Simulation summary

face-centered cubic Ti
functional: DFT-LDA
volume per atom: 16.0 Å^3/atom
observed: Ti (P63/mmc): volume 17.64 Å³/atom (diffraction)